| crystal | space group | system | functional | calculated VBM–CBM gap [eV] | measured |
|---|---|---|---|---|---|
| ordered Si0.5Ge0.2Sn0.3 | R3m | -4.5% (0001) biaxial strain | PBEsol | 0.00 | - |
| TiO2 | P42/nmc | at the lattice parameters of HfO2 | GW (G₀W₀@PBE) | 2.87 | unstrained TiO2 (phase not stated): band gap 3.0 eV (298 K) |
| Ta2O5 | Cmmm | +0.75% biaxial strain in the (001) plane | PBE | 2.15 | Ta2O5 (phase not stated): band gap 4.0 eV (n-type) |
| TiZrPb2O6 | Amm2 | -1% [100] uniaxial strain | PBE0 | 4.02 | - |
| ordered Ga0.125Al0.875N | P4/mmm | - | PBEsol | 2.73 | - |
| cubic PtRb2I6 | - | -3% (001) biaxial strain | mBJ | 0.68 | unstrained PtRb2I6 (Fm-3m): band gap 1.33 eV (powder) |
| Al4Ga4NP7 | Cm | +1.2% [001]/[010] shear strain | HSE06@PBE | 0.90 | - |
| Cu2InGaO4 | P-3m1 | -2.4% uniaxial strain along [1-100] | HSE06 | 1.85 | - |
| pre-perovskite TiPbO3 | I4/m | +0.75% (001) biaxial strain | LAK | 2.74 | - |
| Zn5STe4 | R3m | - | HSE06 | 1.46 | - |
| SnGeSiS6 | Cc | - | PBE0@PBE | 3.36 | - |
| Ga8P7Sb | Cm | +4.5% uniaxial strain along [010] | HSE06@PBE | 0.87 | - |
| Zn2NiLi | Fm-3m | - | r2SCAN | 0.00 | - |
| ordered NbAs0.5P0.5 | Imm2 | +1.5% [010] uniaxial strain | optB88-vdW | 0.00 | - |
| alpha-CaF2 | - | - | HSE06 | 9.23 | band gap 12.5 eV |
| AuZn2 | I4/mmm | +1.5% uniaxial strain along [110] | LAK | 0.00 | - |
| W2NbTaS8 | Cmmm | +3% [001]/[100] shear strain | LDA | 0.00 | - |
| B2 AuMn | Pm-3m | +3% biaxial strain in (111), no Poisson relaxation | AM05 | 0.00 | unstrained AuMn (phase not stated): band gap 0 eV (metallic, no gap) |
| HfSiC2 | P3m1 | P3m1 ordering, 25% unlike pairs | HSE06@PBE | 1.89 | - |
| ZnSn2Pb3Se6 | P4mm | - | PBEsol | 0.00 | - |
| SnO | Pmn21 | - | HSE06 | 2.18 | SnO (P4/nmm): band gap 0.7 eV (indirect, approximate) |
| B3 ZnO | - | 3 GPa | GLLB-SC | 2.15 | ZnO (zinc blende, F-43m) at ambient pressure: band gap 3.27 eV |
| LiBSe2 | R3m | - | LDA | 0.00 | - |
| Mn2La2O7 | Fd-3m | - | PBEsol | 0.79 | - |
| mu-Co6Nb7 | - | -1% [0001] uniaxial strain | PBEsol | 0.00 | - |
| MgSn2O3 | P4/nmm | -2.25% (001) biaxial strain | LDA | 0.93 | - |
| Sn3Mn5 | P63/mcm | - | AM05 | 0.00 | - |
| SnCdTiTe4 | R3m | - | vdW-DF-C09 | 0.00 | - |
| ordered Ta0.75Nb0.25N | C2 | +3.38% [010]/[100] shear strain | mBJ | 0.73 | - |
| AlGa3In2N6 | P3m1 | - | LDA | 0.69 | - |
| Mg2SnSiO6 | R3 | +3.6% uniaxial strain along [0001] | r2SCAN | 4.38 | - |
| Ru2NbN2 | R3m | on the lattice of Hf2NbN2 | LDA | 0.00 | - |